DFT results

orthorhombic CoIrGe2 [Pmn21], uniaxial strain ε = +1% along [010] by DFT-PBEsol => average volume per atom 14 Å³ per atom
monoclinic Sn3Si5GeC3 [Cm], biaxial ε_∥ = -3%, (001) plane by DFT-r2SCAN => average volume per atom 17 Å³ per atom
monoclinic In3GaAs2Sb2 [Cm] by HISS+SOC => average volume per atom 29 Å³ per atom
monoclinic CoPt2Ni [P2/m] by SevenNet-l3i5 (machine-learned potential) => average volume per atom 14 Å³ per atom
MoRh2 [Immm] by DFT-HSE06 => average volume per atom 14 Å³ per atom
Pd, uniaxial strain ε = +2.4% along [110] by EAM (force field) => average volume per atom 15 Å³ per atom [expt.: unstrained Pd (Fm-3m): volume = 14.71 Å³/atom (diffraction)]
MoCuAl [P4/nmm] by OFR2 => average volume per atom 14 Å³ per atom
orthorhombic La2B3C [Imm2] by MS0 => average volume per atom 13 Å³ per atom
monoclinic TaRh [P21/m] by MS0 => average volume per atom 16 Å³ per atom
orthorhombic Na2MgCl4 [Cmmm] by r2SCAN+D4 => average volume per atom 24 Å³ per atom
triclinic Pt2S2ClF3 [P1] by vdW-DF3-opt1 => average volume per atom 18 Å³ per atom
tetragonal InBSb2 [P-4m2], uniaxial strain ε = +1.6% along [001] by DFT-PBEsol => average volume per atom 25 Å³ per atom
tetragonal Al2GeTe [I-42d] by r2SCAN+rVV10 => average volume per atom 27 Å³ per atom
rhombohedral RbGeH3 [R3m] by DFT-PBEsol => average volume per atom 17 Å³ per atom
trigonal Sc3Sb2Se [P-3m1] by TM => average volume per atom 23 Å³ per atom
orthorhombic Cs2AgAuTiS4 [C222] by r2SCAN+SOC => average volume per atom 28 Å³ per atom